Calculated properties

When Ge0.25Si0.75 (diamond-type random alloy, Fd-3m) is measured, the highest zone-centre phonon is 502 cm⁻¹ (film, 300 K, Raman scattering). With DFT-PBEsol, we obtain for rhombohedral ordered Ge0.25Si0.75 (space group R3m, #160) (biaxially strained by -2.4% in the (0001) plane) (remark: without LO-TO splitting) a highest zone-center phonon frequency of 514 cm-1. Calculations on tetragonal PtPdFe2 (space group P4mm, #99) with PET-OMat-S (machine-learned potential) (remark: without LO-TO splitting) yield a highest zone-center phonon frequency of 252 cm-1. Calculations on a freestanding sheet of Al2BN3 (in-plane strain: +2%, biaxial) with DFT (r2SCAN) (remark: without LO-TO splitting) yield a highest zone-center phonon frequency of 1036 cm-1. With DFT (LDA), we obtain for Li2PdAu (space group Fm-3m) (remark: without LO-TO splitting) a highest zone-center phonon frequency of 456 cm-1. With PW91, we obtain for rhombohedral InGaAsSb (space group R3m, #160) (in the InGaPSb lattice) (remark: without LO-TO splitting) a highest zone-center phonon frequency of 250 cm-1. With MACE-MPA-0 (machine-learned potential), we obtain for orthorhombic ZrPb2O6 (space group C222, #21) (remark: without LO-TO splitting) a highest zone-center phonon frequency of 768 cm-1. Calculations on trigonal BeZnS2 (space group P3m1, #156) (biaxially strained by -3% in the (0001) plane) with DFT-PBE (remark: without LO-TO splitting) yield a highest zone-center phonon frequency of 565 cm-1. Calculations on orthorhombic BaSrZrTiO6 (space group Pmm2, #25) with SevenNet-l3i5 (machine-learned potential) (remark: without LO-TO splitting) yield a highest zone-center phonon frequency of 750 cm-1. With Tersoff (force field), we obtain for orthorhombic ordered Si0.375Ge0.625 (space group Pmm2, #25) (biaxially strained by -0.75% in the (100) plane) (remark: without LO-TO splitting) a highest zone-center phonon frequency of 507 cm-1. In the lab, InN (F-43m) shows a highest zone-centre phonon of 457 cm⁻¹ (film, Raman scattering). Calculations on wurtzite InN (space group P63mc) with DFT (r2SCAN) (remark: without LO-TO splitting) yield a highest zone-center phonon frequency of 571 cm-1. Calculations on cubic GeTiO3 (space group Pm-3m, #221) with DFT-PBEsol (remark: without LO-TO splitting) yield a highest zone-center phonon frequency of 576 cm-1. With DFT-PBE, we obtain for Ba2YTaO6 (space group Fm-3m) (+1% uniaxial strain along [110]) (remark: without LO-TO splitting) a highest zone-center phonon frequency of 790 cm-1. With PET-MAD-S 1.6 (machine-learned potential), we obtain for SrYIr4C4 (space group F222) (remark: without LO-TO splitting) a highest zone-center phonon frequency of 756 cm-1. Calculations on InAlO3 (space group R32) with SevenNet-l3i5 (machine-learned potential) (remark: without LO-TO splitting) yield a highest zone-center phonon frequency of 672 cm-1. In experiments on Bi2Te3 (R-3m), the highest zone-centre phonon is 134 cm⁻¹ (tetradymite, Raman spectroscopy). Calculations on rhombohedral Bi2Te3 (dibismuth tritelluride) (space group R-3m, #166) with PET-OMat-S+D3(BJ) (machine-learned potential) (remark: without LO-TO splitting) yield a highest zone-center phonon frequency of 145 cm-1. Calculations on fluorite-type cobalt disilicide (uniaxial strain ε = +0.5% along [111]) with PET-OMAD-S (machine-learned potential) (remark: without LO-TO splitting) yield a highest zone-center phonon frequency of 339 cm-1.